First-principles data

MnP-type platinum monogermanide
functional: r2SCAN meta-GGA
lattice constant a: 5.775 Å
lattice constant b: 3.718 Å
lattice constant c: 6.117 Å
density: 13.54 g/cm³
mean distance to the nearest neighbour: 2.484 Å
shortest distance between two atoms: 2.484 Å
experimental value: a = 5.719, b = 3.697, c = 6.084 Å (diffraction, on the paper's own axes)

α-NaS (P-62m), Br substituting for S (site 2 of 2), 5.56% Br
functional: revPBE+D3(BJ)
remark: doubtful
net spin moment of the cell: 0.227 μB
largest spin moment on one atom: 0.042 μB

stranskiite (Zn2CuAs2O8), (001) facet, 18.8-Å-thick slab
functional: PBEsol0
electron affinity: 4.7 eV

Mo3B2(100) slab (P4/mbm), 9.0-Å-thick slab
functional: r2SCAN meta-GGA
work function: 4.4 eV

Mg3CdO4 (Pm-3m)
functional: GGA-PBEsol
volume: 11 Å³/atom

ordered Ga0.75Al0.25As (Amm2)
functional: HSE06@PBE
calculated widest gap near the Fermi level: 1.372 eV
calculated gap between filled and empty levels: 1.372 eV
experimental value: Ga0.75Al0.25As (alloy, F-43m): band gap = 1.81 eV (film, 300 K, direct, reflectivity)

ZrSSe (C2/m), 2D sheet, 1-layer
functional: r²SCAN+D3(BJ)
electron affinity: 5.2 eV

NbTaSe2Te2 (P-6m2), Bi on the Se site, substituted fraction x = 1/8
functional: DFT-LDA
remark: doubtful
density of states within about 0.4 eV of the Fermi level: 0.833 states/eV per atom

baddeleyite (zirconia), (010) facet, 7.8-Å-thick slab
functional: r²SCAN+rVV10
electron affinity: 1.4 eV
experimental value: ZrO2 (phase not stated): electron affinity = 2.07 eV

Sc2YN3 (P2/m), neutral vacancy on the N sublattice (site 2 of 4), 24 atoms per supercell, pure elements as reference
functional: PW91
remark: doubtful: it includes the strain energy of another functional's geometry
formation energy: 3.7 eV

cobalt disilicide, (111)-oriented slab, thickness ~9 Å, Ta replacing the outermost Si atoms
functional: r2SCAN meta-GGA
work function: 3.6 eV

ordered Ge0.7Sn0.2Si0.1 (Imm2)
functional: PET-OMat-S (machine-learned potential)
formation energy: 0.0 eV/atom